DFT results

We ran r2SCAN + spin-orbit coupling on MgCaSi2O6 (space group C2/c) and found that its r2SCAN gap with the coupling is 5.25 eV.
When CaMg2Cl6·12H2O (space group R-3) is calculated with r2SCAN + spin-orbit coupling, the r2SCAN gap with the coupling is 5.94 eV.
We ran r2SCAN + spin-orbit coupling on SrBa4Br10 (space group I4/m) and found that its r2SCAN gap with the coupling is 5.06 eV.
We ran r2SCAN + spin-orbit coupling on GeO2 (space group C2/m) and found that its r2SCAN gap with the coupling is 3.09 eV. Measurements on GeO2 (rutile, P42/mnm) find a band gap of 4.6 eV (single crystal, spectroscopic ellipsometry).
We ran r2SCAN + spin-orbit coupling on SnBaLi2Se4 (space group I-42m) and found that its r2SCAN gap with the coupling is 2.08 eV. Experiment gives it a band gap of 2.18 eV (tetragonal).
When C12H12Cl4N2O2U (space group P-1) is calculated with r2SCAN + spin-orbit coupling, the r2SCAN gap with the coupling is 2.25 eV.
When La2Se3O12 (space group R-3c) is calculated with r2SCAN + spin-orbit coupling, the r2SCAN gap with the coupling is 5.26 eV.
We ran r2SCAN + spin-orbit coupling on Cs3IO5 (space group Cmcm) and found that its r2SCAN gap with the coupling is 2.81 eV.